Simulation summary

We ran PBE on Ba2RuSnO6 (Fm-3m) and found that its density ρ is 6.952 g/cm³, its ⟨d_NN⟩ is 2.218 Å, its lattice parameter along the a axis is 8.263 Å and its mean bond length at the Ba site for 8-fold coordination is 2.921 Å.

When hexagonal AlB5N6 (P-62m, no. 189) is calculated with rev-vdW-DF2, the density ρ is 2.400 g/cm³, the ⟨d_NN⟩ is 1.490 Å, the lattice parameter along the a axis is 4.536 Å, the c lattice constant is 6.410 Å, the mean bond length at the B site for 3-fold coordination is 1.473 Å and the mean bond length at the Al site for 3-fold coordination is 1.732 Å.

We ran PBEsol on Ga4As3P (P-43m) and found that its density ρ is 5.046 g/cm³, its ⟨d_NN⟩ is 2.404 Å, its lattice parameter along the a axis is 5.603 Å, its mean bond length at the As site for 4-fold coordination is 2.442 Å and its mean bond length at the P site for 4-fold coordination is 2.381 Å.

When AlIn7O12 (P1) is calculated with PBEsol, the density ρ is 7.189 g/cm³, the ⟨d_NN⟩ is 2.068 Å, the lattice parameter along the a axis is 5.417 Å, the b-axis length is 5.520 Å, the c lattice constant is 7.902 Å and the mean bond length at the In site for 6-fold coordination is 2.199 Å.

When C (phase not stated) is measured, the density is 3.51 g/cm³. We ran r2SCAN on tetragonal carbon (P4_32_12, no. 96) and found that its density ρ is 3.547 g/cm³, its ⟨d_NN⟩ is 1.571 Å, its lattice parameter along the a axis is 3.799 Å, its c lattice constant is 4.676 Å and its mean bond length at the C site for 4-fold coordination is 1.584 Å.

We ran r2SCAN on rhombohedral Cd5ZnS2Se4 (R3, no. 146) and found that its density ρ is 5.243 g/cm³, its ⟨d_NN⟩ is 2.507 Å, its lattice parameter along the a axis is 7.327 Å, its c lattice constant is 20.59 Å, its mean bond length at the Cd site for 4-fold coordination is 2.619 Å and its mean bond length at the Zn site for 4-fold coordination is 2.437 Å.

We ran PBEsol on orthorhombic SnTi4GeO12 (C222, no. 21) and found that its density ρ is 2.678 g/cm³, its ⟨d_NN⟩ is 1.792 Å, its lattice parameter along the a axis is 5.705 Å, its b-axis length is 9.902 Å, its c lattice constant is 12.62 Å and its mean bond length at the Sn site for 4-fold coordination is 1.933 Å.

We ran PBEsol on In4GaAsPSb3 (Cm) and found that its density ρ is 5.522 g/cm³, its ⟨d_NN⟩ is 2.592 Å, its lattice parameter along the a axis is 14.55 Å, its b-axis length is 4.412 Å, its c lattice constant is 10.78 Å and its lattice parameter β (conventional cell) is 119.6 deg.

We ran r2SCAN on monoclinic SnZr3Si4S2O14 (Pm, no. 6) and found that its density ρ is 4.380 g/cm³, its ⟨d_NN⟩ is 1.742 Å, its lattice parameter along the a axis is 6.083 Å, its b-axis length is 6.636 Å, its c lattice constant is 7.466 Å and its lattice parameter β (conventional cell) is 94.16 deg.

As measured, LiTaO3 (R3c) has a density of 7.454 g/cm³ (trigonal, 298 K, X-ray density) and a = 5.154, c = 13.783 Å (293 K, diffraction). When ferroelectric lithium tantalate is calculated with PBE, the density ρ is 7.276 g/cm³, the ⟨d_NN⟩ is 1.947 Å, the lattice parameter along the a axis is 5.181 Å, the c lattice constant is 13.89 Å and the mean bond length at the Ta site for 3-fold coordination is 1.919 Å.

When rhombohedral Mg6TeSeO12 (R-3, no. 148) is calculated with PBEsol, the density ρ is 4.217 g/cm³, the ⟨d_NN⟩ is 1.915 Å, the lattice parameter along the a axis is 8.489 Å, the c lattice constant is 10.31 Å, the mean bond length at the Te site for 6-fold coordination is 1.922 Å and the mean bond length at the Se site for 6-fold coordination is 1.824 Å.

We ran PBE on orthorhombic HfMgB4 (hafnium magnesium boride) (Immm, no. 71) and found that its density ρ is 6.914 g/cm³, its ⟨d_NN⟩ is 2.027 Å, its lattice parameter along the a axis is 3.119 Å, its b-axis length is 5.371 Å, its c lattice constant is 7.055 Å and its mean bond length at the Mg site for 12-fold coordination is 2.522 Å.

When SiC3 (C2) is calculated with r2SCAN, the density ρ is 3.470 g/cm³, the ⟨d_NN⟩ is 1.671 Å, the lattice parameter along the a axis is 6.098 Å, the b-axis length is 6.121 Å, the c lattice constant is 4.939 Å and the lattice parameter β (conventional cell) is 93.08 deg.

When orthorhombic ZnCdGeO4 (Pmma, no. 51) is calculated with PBEsol, the density ρ is 6.347 g/cm³, the ⟨d_NN⟩ is 1.951 Å, the lattice parameter along the a axis is 6.042 Å, the b-axis length is 3.111 Å, the c lattice constant is 8.753 Å and the mean bond length at the Ge site for 6-fold coordination is 1.969 Å.

We ran PBEsol on tetragonal AlInP2 (aluminum indium phosphide) (P-4m2, no. 115) and found that its density ρ is 3.718 g/cm³, its ⟨d_NN⟩ is 2.420 Å, its mean bond length at the In site for 4-fold coordination is 2.527 Å and its mean bond length at the Al site for 4-fold coordination is 2.385 Å.

We ran PBEsol on monoclinic Mo2AsP3 (Cm, no. 8) and found that its density ρ is 6.674 g/cm³, its ⟨d_NN⟩ is 2.423 Å, its lattice parameter along the a axis is 8.592 Å, its b-axis length is 3.164 Å, its c lattice constant is 7.505 Å and its lattice parameter β (conventional cell) is 118.7 deg.

When monoclinic Al4ZrBaSi2Ge2 (P2/m, no. 10) is calculated with PBE, the density ρ is 4.147 g/cm³, the ⟨d_NN⟩ is 2.601 Å, the lattice parameter along the a axis is 6.974 Å, the b-axis length is 4.211 Å, the c lattice constant is 7.334 Å and the lattice parameter β (conventional cell) is 90.37 deg.

We ran PBEsol on cubic Sn3ZnO4 (tin zinc oxide) (Pm-3m, no. 221) and found that its density ρ is 6.875 g/cm³, its ⟨d_NN⟩ is 2.447 Å, its lattice parameter along the a axis is 4.895 Å and its mean bond length at the Sn site for 6-fold coordination is 2.447 Å.

When triclinic LuYSiGeO7 (P1, no. 1) is calculated with r2SCAN, the density ρ is 5.394 g/cm³, the ⟨d_NN⟩ is 1.776 Å, the lattice parameter along the a axis is 4.842 Å, the b-axis length is 5.655 Å, the c lattice constant is 5.673 Å and the mean bond length at the Ge site for 4-fold coordination is 1.745 Å.

When monoclinic InGaAl4N6 (indium gallium aluminum nitride) (Cm, no. 8) is calculated with PBEsol, the density ρ is 4.587 g/cm³, the ⟨d_NN⟩ is 1.914 Å, the lattice parameter along the a axis is 11.71 Å, the b-axis length is 3.185 Å, the c lattice constant is 7.563 Å and the lattice parameter β (conventional cell) is 104.9 deg.

We ran PBE on zinc-blende SiGe (F-43m) and found that its density ρ is 3.783 g/cm³, its ⟨d_NN⟩ is 2.430 Å, its mean bond length at the Si site for 4-fold coordination is 2.430 Å and its mean bond length at the Ge site for 4-fold coordination is 2.430 Å.

When cubic Ga3BP4 (P-43m, no. 215) is calculated with PBEsol, the density ρ is 4.027 g/cm³, the ⟨d_NN⟩ is 2.155 Å, the lattice parameter along the a axis is 5.215 Å, the mean bond length at the Ga site for 4-fold coordination is 2.337 Å and the mean bond length at the B site for 4-fold coordination is 2.046 Å.

We ran r2SCAN on monoclinic Hf2TaW2C5 (hafnium tantalum tungsten carbide) (C2/m, no. 12) and found that its density ρ is 14.20 g/cm³, its ⟨d_NN⟩ is 2.193 Å, its lattice parameter along the a axis is 10.54 Å, its b-axis length is 3.157 Å, its c lattice constant is 7.817 Å and its lattice parameter β (conventional cell) is 119.7 deg.

When Na3SbO4 (P2/c) is measured, a = 5.795, b = 6.595, c = 5.418 Å (diffraction, on the paper's own axes). We ran PBE on monoclinic sodium orthoantimonate (P2/c, no. 13) and found that its density ρ is 4.147 g/cm³, its ⟨d_NN⟩ is 2.133 Å, its lattice parameter along the a axis is 5.878 Å, its b-axis length is 6.677 Å, its c lattice constant is 5.516 Å and its lattice parameter β (conventional cell) is 109.6 deg.